Simulation summary

At the G0W0+BSE level, rutile magnesium fluoride (P4$_{2}$/mnm) (relaxed from the Pnnm structure) shows a lowest direct exciton binding energy of 1.761 eV, a lowest bright exciton energy of 10.55 eV and a n(589 nm) with excitonic effects of 1.380. Measurements on it find a refractive index of 1.385 (at 546 nm).

At the HSE06+BSE level, barium tellurite (P2$_{1}$/m) shows a lowest direct exciton binding energy of 0.737 eV, a lowest bright exciton energy of 3.202 eV and a n(589 nm) with excitonic effects of 2.145.

According to HSE06+BSE, beryllium oxide (P6$_{3}$/m) (under an applied pressure of 4.5 GPa) has a lowest direct exciton binding energy of 0.813 eV, a lowest bright exciton energy of 7.659 eV and a n(589 nm) with excitonic effects of 1.683. As measured, BeO (hexagonal, P63mc) at ambient pressure has a refractive index of 1.719 (293 K). As measured, BeO (wurtzite, P63mc) at ambient pressure has an exciton binding energy of 175 meV.

According to G0W0+BSE, nitrogen (P$\bar{1}$) (under an applied pressure of 2 GPa) has a lowest direct exciton binding energy of 4.996 eV, a lowest bright exciton energy of 11.23 eV and a n(589 nm) with excitonic effects of 1.399. In experiments on N2 (solid) at ambient pressure, the refractive index is 1.22 (at 488 nm, 60 K).

According to G0W0+BSE, silica (C2) has a lowest direct exciton binding energy of 1.350 eV and a n(589 nm) with excitonic effects of 1.466. When SiO2 (quartz, P3121) is measured, the refractive index is 1.553 (at 589.3 nm, 293 K). When SiO2 (α-quartz, P3121) is measured, the exciton binding energy is 0.6 eV (single crystal, approximate, absorption edge minus first exciton peak).

At the G0W0+BSE level, LiNaBF$_{5}$ (C2/c) shows a lowest direct exciton binding energy of 2.149 eV, a lowest bright exciton energy of 9.923 eV and a n(589 nm) with excitonic effects of 1.322.

At the G0W0+BSE level, magnesium molybdate (I4$_{1}$/a) shows a lowest direct exciton binding energy of 0.972 eV and a n(589 nm) with excitonic effects of 2.127. Measurements on MgMoO4 (C2/m) find a refractive index of 1.84 (powder, at 589 nm, greatest principal value, grain immersion in white light).

According to G0W0+BSE, Sr2SiO4 (P21/m) (at 4 GPa) has a lowest direct exciton binding energy of 0.859 eV, a lowest bright exciton energy of 6.519 eV and a n(589 nm) with excitonic effects of 1.760. Experiment gives Sr2SiO4 (P21/c) at ambient pressure a refractive index of 1.732 (at 589 nm, middle principal value, immersion).